Simulation summary

polar o-HfO2 with 6.25% of the cations replaced by Al and 1.56% of the O sites left vacant as compensation, stress-free, one quasi-random Hf30Al2O63 cell, uniform polarization reversal with oxygen crossing the cation planes, through Pbcm | HSE06 on r2SCAN+rVV10 geometries | calculated band gap Eg (at the transition state): 5.2 eV
anatase TiO2 (space group I41/amd) | HSE06 on r2SCAN+rVV10 geometries | calculated band gap Eg: 3.7 eV; vs experiment: band gap 3.4 eV